cubic stannic sulfide (SnS₂) in #227
functional: PBEsol
mh* (harmonic average over directions): 0.798 m₀

tetragonal Pt₇Co in #139
functional: r2SCAN
remark: not the ground state
aggregate shear-wave velocity VS: 2.007 km/s
θD^el: 273.1 K

triclinic C₆H₁₂N₂O₈ in #2
functional: r2SCAN+D3(BJ)
cell volume per atom: 8.6 A^3/atom
measured: volume = 8.99 Å³/atom (120 K, diffraction)

monoclinic Ba₃Zn₂Pb₂Ge₂ in #8
functional: MACE-MPA-0 (machine-learned potential)
minimum optical phonon frequency ω_min at the Γ point (imaginary modes negative): 30.02 cm-1

NbSn2SSe5 in P3m1, at 6 GPa
functional: LDA
DOS within ~0.2 eV of EF: 0.254 states/eV per atom

Mo6InSi in P4/mmm
functional: PBEsol
B0: 236 GPa

trigonal ordered AlP₀.₅As₀.₅ in #156
functional: r2SCAN
remark: without LO-TO splitting
maximum zone-center phonon frequency (no LO-TO splitting): 446 cm-1

tetragonal NaNbWO₆ in #113, -0.5% biaxial strain in the (001) plane
functional: PET-MAD-S 1.6 (machine-learned potential)
ΔE vs. the undeformed cell: 0.492 meV per atom
average in-plane normal stress (+ tensile, − compressive): -1.282 GPa

orthorhombic germanium(IV) oxide (GeO₂) in #61, on the lattice of TiO2
functional: PBEsol
threshold energy for strong absorption (10 per micrometer): 3.508 eV
optical reflectivity at a wavelength of 589 nm: 16.14 %
refractive index n (λ = 589 nm): 2.326
589 nm extinction coefficient: 0.179
refractive index n (λ = 193 nm): 2.183
193 nm extinction coefficient: 0.792
measured: unstrained GeO2 (quartz, P3121): refractive index = 1.735

tetragonal MgPd₆Ga in #123
functional: HSE06
formation energy per atom: -0.59 eV atom⁻¹

CIF3 in Cmc21, -1.5% biaxial strain in the (010) plane
functional: SevenNet-0+D3(BJ) (machine-learned potential)
ΔE vs. the undeformed cell: 0.409 meV per atom
average in-plane normal stress (+ tensile, − compressive): -0.229 GPa

tetragonal TiNi₂Ga in #123, +1.6% biaxial strain in the (001) plane
functional: MS1
cell volume per atom: 12.8 A^3/atom
measured: unstrained TiNi2Ga (Fm-3m): volume = 12.71 Å³/atom (diffraction)

tetragonal Ti₄Ag₃AuHg₈ in #139
functional: MACE-MPA-0 (machine-learned potential)
minimum optical phonon frequency ω_min at the Γ point (imaginary modes negative): 29.41 cm-1

hexagonal RbLaS₂ in #194, on the lattice of RbYbS2
functional: PBEsol
mean nearest-neighbour distance: 2.877 Å
mean La-site bond distance (CN = 6): 2.791 Å

Ag3TeS3F in R3m
functional: SevenNet-l3i5 (machine-learned potential)
G_Hill: 6.42 GPa
Young's modulus E in the Hill approximation: 18.14 GPa
second-order elastic constant C11: 49.11 GPa
second-order elastic constant C12: 29.32 GPa
second-order elastic constant C13: 26.15 GPa
second-order elastic constant C33: 47.55 GPa

Pb3Sn2SeTe4 in Imm2
functional: r2SCAN
cell volume per atom: 33.0 A^3/atom

CrPt2In in P4/mmm, +2.4% biaxial strain in the (001) plane, other dimensions held
functional: HSE06
remark: doubtful: the run may have ended in a false, metastable or unconverged electronic or spin state
magnetization M: 0.03 μB per atom

cubic Lu₃Si in #221
functional: HSE06
calculated Eg: 0.00 eV

orthorhombic Ni₅Ge in #67, spins ferromagnetic
functional: r2SCAN
magnetization M: 0.28 μB per atom

trigonal KMoOsO₆ in #149
functional: PBEsol
DOS within ~0.4 eV of EF: 0.498 states/eV per atom
spin polarization P close to the Fermi level: 3.12 %
maximum spin magnetic moment on a single atom: 0.859 μ_B

orthorhombic PdAu₅In₂ in #25
functional: PBEsol
cell volume per atom: 17.5 A^3/atom

tetragonal FePt₂Ni in #123, +2.25% shear strain between [110] and [001]
functional: r2SCAN
mean nearest-neighbour distance: 2.630 Å
minimum first-shell distance around Ni: 2.630 Å
maximum distance from Ni to its first-shell neighbors: 2.726 Å

MgCr5Te8 in F-43m
functional: MACE-MPA-0 (machine-learned potential)
cell volume per atom: 28.1 A^3/atom

rhombohedral LaCuAl₄Ge₂ in #166
functional: N12
remark: doubtful: it includes the strain energy of another functional's geometry
formation energy per atom: -0.31 eV atom⁻¹

hexagonal Ti₆Bi₂P in #189
functional: SCAN+rVV10
DOS within ~0.2 eV of EF: 0.874 states/eV per atom

Pt4Co4Al in I4/mmm
functional: PBEsol+DMFT
long-time d-shell moment in the paramagnet (maximum over sites): 1.008 μ_B
largest instantaneous d-shell magnetic moment: 1.687 μ_B
quasiparticle mass enhancement factor m*/mb: 2.449

Ta2WS4Te2 in P3m1
functional: rev-vdW-DF2
DOS within ~0.2 eV of EF: 0.716 states/eV per atom

hexagonal Sc₃Ir₂Mg₃ in #189
functional: r2SCAN
formation energy per atom: -0.55 eV atom⁻¹

tetragonal SrPd₂CdAl in #119, on the lattice of SrPd2GaAl
functional: r2SCAN
calculated Eg: 0.00 eV

In4AlN4As in R3m
functional: MACE-MPA-0 (machine-learned potential)
formation energy per atom: -0.10 eV atom⁻¹

hexagonal Hf₃In in #194
functional: MS1
cell volume per atom: 21.2 A^3/atom

cubic Fe₃CuO in #221
functional: r2SCAN
cell volume per atom: 11.1 A^3/atom